Q: What does r²SCAN+D3(BJ) give for Ag2N2C2SO in Pm?
A: The effective mass of electrons is 0.68 m_0.

Task: estimate the rev-vdW-DF2 result for Hg2ZnMgSeTe3 in Pmm2.
Answer: average volume per atom 31.9 Å3/atom

Task: estimate the DFT (LDA) result for LiMoOsAl intermetallic in F-43m ((001)-plane biaxial strain: -2.4%).
Answer: calculated energy gap 0.00 eV

Task: estimate the DFT-PBEsol result for beryllium zinc selenide (BeZnSe2) in Pmn21 (remark: without LO-TO splitting).
Answer: highest phonon wavenumber at q = 0 (without LO–TO splitting) 540 cm-1

Q: What does DFT-r2SCAN give for L12 Pt3Fe in Pm-3m (remark: not the ground state)?
A: The average volume per atom is 14.7 Å3/atom.
Measurements on it find a volume of 14.42 Å³/atom (diffraction).

Q: What does PET-OMAD-S (machine-learned potential) give for palladium telluride (PdTe5) in P2/m (remark: without LO-TO splitting)?
A: The highest phonon wavenumber at q = 0 (without LO–TO splitting) is 165 cm-1.

Q: What does r²SCAN+SOC give for Ga4InP2Sb3 in R3m?
A: The calculated energy gap is 0.00 eV.

Q: What does DFT-r2SCAN give for NbAl intermetallic in Fd-3m (in the WAl lattice)?
A: The mean NN distance is 2.694 Å and the ⟨d_NN⟩ (Nb site, 8-fold coordination) is 2.694 Å.

Task: estimate the DFT-r2SCAN result for tungsten molybdenum nitride (WMo5N3) in P3m1.
Answer: a-axis length 2.879 Å, c lattice constant 15.01 Å, theoretical density 10.88 g/cm³ and mean NN distance 2.147 Å

Q: What does PET-MAD-S 1.6 (machine-learned potential) give for Zr2As in P-62m?
A: The C44 is 66.29 GPa, the ν_H is 0.294, the speed of sound (longitudinal, polycrystalline) is 5.247 km s⁻¹, the transverse acoustic velocity v_T in polycrystalline form is 2.833 km s⁻¹ and the elastic-constant Debye temperature T_D is 346.8 K.

Task: estimate the optB88-vdW result for FeB (iron monoboride) in P-6m2.
Answer: softest optical mode frequency at q = 0 (negative if unstable) 546.0 cm-1

Task: estimate the WC result for WNi2 in Immm (-2% biaxial strain in the (001) plane).
Answer: calculated energy gap 0.00 eV

Q: What does r²SCAN+D4 give for Cd7S4Se3 in Imm2?
A: The effective mass of electrons is 0.13 m_0.

Q: What does PET-OMat-S+D3(BJ) (machine-learned potential) give for HfCl2IBr in Pc?
A: The average volume per atom is 32.6 Å3/atom.

Q: What does DFT-r2SCAN give for GaB3Sb2As2 in Cm (-2% strain applied along the [010] axis) (remark: doubtful: differences from other cells or methods may come from unequal k-meshes, smearings or other settings)?
A: The softest optical mode frequency at q = 0 (negative if unstable) is 41.33 cm-1.

Task: estimate the DFT-r2SCAN result for Al3Ga2N3P2 in R3m (2.5 GPa).
Answer: softest optical mode frequency at q = 0 (negative if unstable) 69.77 cm-1

Q: What does BEEF-vdW give for Al2GaAs2Sb in Imm2?
A: The compression modulus is 57 GPa.

Q: What does DFT-r2SCAN give for Ba3MoO6 in C2/m (+1% biaxial strain in the (010) plane)?
A: The total energy per atom referenced to zero strain is 1.653 meV per atom and the average in-plane stress (tensile positive) is 1.547 GPa.

Q: What does DFT-r2SCAN give for BaIr intermetallic in R-3m (2 GPa) (remark: doubtful: the run may have ended in a false, metastable or unconverged electronic or spin state)?
A: The DOS within ~0.2 eV of E_F is 0.676 states/eV per atom, the mean magnitude of the group velocity on the Fermi surface is 3.191 10⁵ m/s and the spin polarization around the Fermi energy is -18.21 %.

Q: What does MACE-MPA-0 (machine-learned potential) give for Pb2SnS2Te in P-3m1 (remark: without LO-TO splitting)?
A: The highest phonon wavenumber at q = 0 (without LO–TO splitting) is 229 cm-1.

Q: What does HSE12s give for hafnium tin platinum selenide (HfSnPtSe6) in R3?
A: The calculated minimum direct band gap is 1.834 eV.

Q: What does DFT-HSE06 give for barium lanthanum ruthenium oxide (Ba2LaRuO6) in R-3 ((0001) in-plane biaxial strain of +1.5%, no out-of-plane cell relaxation) (remark: not the ground state)?
A: The softest optical mode frequency at q = 0 (negative if unstable) is 55.38 cm-1.

Q: What does DFT-HSE06 give for lanthanum copper silicide (LaCuSi) in P63/mmc?
A: The average volume per atom is 21.6 Å3/atom.
Experimentally, it has a volume of 21.41 Å³/atom (diffraction).

Q: What does DFT-HSE06 give for lithium silver selenide (LiAgSe) in F-43m (in the LiAgTe lattice)?
A: The calculated minimum direct band gap is 0.285 eV.